{"compound": "Ga2CO", "space_group": "R3m", "system": "(11-20) surface, 9.9 Å film", "method": "WC", "remark": "doubtful: it includes the strain energy of another functional's geometry", "surface energy σ [J/m2]": 1.38}
{"compound": "Zn2Ni2TiSiO8", "space_group": "Imm2", "method": "GGA-PBEsol", "magnetic moment [Bohr magnetons per atom]": 0.29}
{"compound": "Ta2Nb3TiC6", "space_group": "Pm", "system": "Cl substituting for C (next to 1 Nb, 4 Ta and 1 Ti), 16.7% Cl", "method": "GGA-PBEsol", "electronic density of states near the Fermi level (within about 0.4 eV) [states/eV per atom]": 0.431}
{"compound": "CoAl2", "space_group": "P-3m1", "system": "neutral Co-on-Al antisite, 27-atom cell", "method": "GGA-PBE", "mean outward relaxation of the nearest neighbours around the defect [Å]": -0.059, "maximum host-atom displacement Δr_max [Å]": 0.117}
{"compound": "SnGe2Si3N8", "space_group": "Pm", "system": "neutral tin-on-silicon antisite defect (SnSi) (site 3 of 3), cell size N_atoms = 28", "method": "LDA", "computed largest gap near EF [eV]": 2.344, "computed E_gap (HOMO-LUMO) [eV]": 2.344}
{"compound": "In2AlP2Sb", "space_group": "P3m1", "system": "Te substituting for P (next to 1 Al and 3 In), 1 in 8", "method": "PBE+D4", "substitution energy [eV]": 0.73}
{"compound": "beta-Ge3N4", "space_group": "P63/m", "method": "LDA", "a-axis length [Å]": 7.997, "lattice parameter c [Å]": 3.062, "experiment": "a = 8.032 Å (powder diffraction)"}
{"compound": "Mg2CdZnTeSO2", "space_group": "Pm", "method": "r²SCAN", "volume per atom [Å3/atom]": 18.9}
{"compound": "HfWN2", "space_group": "P-6", "method": "GGA-PBE", "formation energy per atom [eV/atom]": -1.02}
{"compound": "Bi2Sb2Se3Te2S", "space_group": "Pm", "method": "PBE+D3(BJ)", "remark": "doubtful: the gap is so narrow that the bands may be inverted", "hole conductivity effective mass (directional harmonic mean) [mₑ]": 0.150}
{"compound": "Cu3SbSe4", "space_group": "I-42m", "system": "neutral Cu-on-Sb antisite, 32-atom cell", "method": "r²SCAN", "mean outward relaxation of the nearest neighbours around the defect [Å]": -0.209, "maximum host-atom displacement Δr_max [Å]": 0.212}
{"compound": "ordered Rb2Se0.5S0.5", "space_group": "P4/mmm", "method": "PET-MAD-S 1.6+D3(BJ) (machine-learned potential)", "volume per atom [Å3/atom]": 40.0}
{"compound": "ordered AlP0.5As0.5 (11-20)", "space_group": "R3m", "system": "t_film = 5.9 Å", "method": "revPBE", "ionization energy [eV]": 5.37}
{"compound": "HfSiO4", "space_group": "P-421m", "system": "(100) surface, 9.0 Å film", "method": "revTPSS", "computed minimum vertical band gap [eV]": 4.778}
{"compound": "orthorhombic palladium monogermanide (010)", "system": "t_film = 7.1 Å", "method": "r²SCAN+rVV10", "remark": "doubtful: it includes the strain energy of another functional's geometry", "surface energy σ [J/m2]": 1.47}
{"compound": "Pb2Sn4Se3Te3", "space_group": "P2/m", "system": "indium atom occupying a tin lattice site (InSn) (site 2 of 2), 1 out of 8", "method": "r²SCAN", "remark": "doubtful: the cells may differ in a second way, such as a distortion that only some of them made, so their differences needn't come from the stated change", "substitution energy [eV]": -0.14}
{"compound": "HfZrO4", "space_group": "P21/m", "system": "(010) surface, 7.1 Å film", "method": "PBE0@PBE", "computed VBM–CBM gap [eV]": 6.13}
{"compound": "Al4SiO8", "space_group": "C2/m", "method": "GGA-PBEsol", "computed largest gap near EF [eV]": 4.398, "computed E_gap (HOMO-LUMO) [eV]": 4.398, "experiment": "Al4SiO8 (mullite, Pbam): band gap = 7.7 eV (single crystal, electron energy loss)"}
{"compound": "Na3H6VO7", "space_group": "R3", "system": "neutral sodium vacancy (Vac_Na), cell size N_atoms = 34", "method": "GGA-PBE", "highest spin moment of any atom [μB]": 0.212}
{"compound": "xenotime yttrium phosphate", "method": "GGA-PBE", "G_Hill [GPa]": 60.82, "Young's modulus (Voigt–Reuss–Hill average) [GPa]": 158.2, "elastic stiffness c11 [GPa]": 237.9, "elastic stiffness c12 [GPa]": 26.67, "elastic stiffness c13 [GPa]": 90.91, "elastic stiffness c33 [GPa]": 345.0}
{"compound": "LaYBi2Se4", "space_group": "P4/mmm", "method": "PET-OMat-S (machine-learned potential)", "formation energy per atom [eV/atom]": -0.94}
{"compound": "PdNi", "space_group": "P-6m2", "method": "PET-OMat-S (machine-learned potential)", "remark": "without LO-TO splitting", "highest optical phonon frequency at Γ [1/cm]": 245}
{"compound": "WSi2", "system": "(001) film, about 8 Å thick, with Ge for the outermost Si", "method": "LDA", "computed VBM–CBM gap [eV]": 0.00}
{"compound": "PtAgCuZn", "space_group": "Pmm2", "system": "(110) surface, 4.5 Å film", "method": "GGA-PBEsol", "remark": "doubtful: the k-mesh, or the interpolation on it, may be too coarse", "E_vac − EF [eV]": 4.94}